{"formula": "CrCo2Al", "sg": "Fm-3m", "case": "+1.6% biaxial strain in the (001) plane", "xc": "DFT-PBEsol", "calculated energy gap [eV]": 0.00, "experiment": "unstrained CrCo2Al (L2_1, Fm-3m): band gap = 0 eV (metallic, no gap)"}
{"formula": "Ge5 Se2 Te3", "sg": "R3̄m", "case": "at p = 2 GPa", "xc": "PET-OMat-S (machine-learned potential)", "atomic volume [A^3/atom]": 24.3}
{"formula": "simple cubic bismuth", "sg": "Pm3̄m", "xc": "RPBE+D3", "atomic volume [A^3/atom]": 34.5, "experiment": "Bi (R-3m): volume = 35.38 Å³/atom (diffraction)"}
{"formula": "B2 cobalt aluminide", "sg": "Pm3̄m", "xc": "DFT-PBEsol", "density of states N(E) averaged over approximately E_F ± 0.2 eV [states/eV per atom]": 0.407, "G_Hill [GPa]": 117.7, "VRH-averaged elastic modulus E [GPa]": 294.1, "second-order elastic constant C11 [GPa]": 301.4, "second-order elastic constant C12 [GPa]": 142.1, "second-order elastic constant C44 [GPa]": 153.0, "experiment": "Young's modulus = 300 GPa"}
{"formula": "theta-alumina", "sg": "C2/m", "case": "(001) in-plane biaxial strain of -4.5%", "xc": "HSE06@PBE", "calculated minimum direct band gap [eV]": 7.255, "experiment": "unstrained Al2O3 (α, R-3c): band gap = 8.7 eV (single crystal)"}
{"formula": "W2MoSi6", "sg": "C222", "case": "+2.4% biaxial strain in the (100) plane", "xc": "DFT-PBEsol", "lowest q = 0 optical phonon frequency ν_opt (minus sign if imaginary) [cm^-1]": 142.0}
{"formula": "O6 Si2 Sn1", "sg": "C222", "xc": "HSE06@PBE", "calculated energy gap [eV]": 4.99}
{"formula": "Bi1 S4 V1", "sg": "P2/m", "case": "[010] axis strained by +1.5%, remaining dimensions unchanged", "xc": "DFT (LDA)", "maximum atom-resolved spin moment [Bohr magnetons]": 0.002}
{"formula": "Ge1 O4 Zr1", "sg": "P4̄m2", "xc": "vdW-DF-cx", "remark": "doubtful", "hole effective mass m_h* harmonically averaged over directions [m₀]": 1.504}
{"formula": "Al8 Cu1 Ir2 Pt1", "sg": "C222", "case": "+2.4% uniaxial strain parallel to [001]", "xc": "DFT-PBEsol", "longest Pt–neighbour distance in the first coordination sphere [Å]": 2.619, "strain averaged over the two transverse directions [%]": -0.771}
{"formula": "Al1 Bi2 O6 Sc1", "sg": "P6̄m2", "xc": "DFT (r2SCAN)", "lowest q = 0 optical phonon frequency ν_opt (minus sign if imaginary) [cm^-1]": 42.81}
{"formula": "O6 Pb1 Sr2 Zr1", "sg": "P4/mmm", "xc": "DFT-PBEsol", "lowest q = 0 optical phonon frequency ν_opt (minus sign if imaginary) [cm^-1]": -87.78}
{"formula": "C3 Hf2 Ti1", "sg": "P3̄m1", "xc": "optB88-vdW", "remark": "doubtful: it includes the strain energy of another functional's geometry", "formation energy from the elements [eV/atom]": -1.07}
{"formula": "S3 Se1 Ti2", "sg": "Cm", "xc": "PBE+D3(BJ)", "formation energy from the elements [eV/atom]": -1.21}
{"formula": "Nb1 Ru1", "sg": "P4/mmm", "xc": "DFT-PBEsol", "mass density [g/cm³]": 10.42, "mean nearest-neighbour distance [Å]": 2.725, "unit-cell parameter a [Å]": 3.027, "c lattice constant [Å]": 3.373, "minimum Ru–neighbor distance d_min [Å]": 2.725, "experiment": "a = 3, c = 3.38 Å (diffraction)"}
{"formula": "Al1 In5 Sb6", "sg": "Cm", "case": "+1.5% uniaxial strain parallel to [010]", "xc": "DFT-PBE", "longest Sb–neighbour distance in the first coordination sphere [Å]": 2.905, "strain averaged over the two transverse directions [%]": -0.466}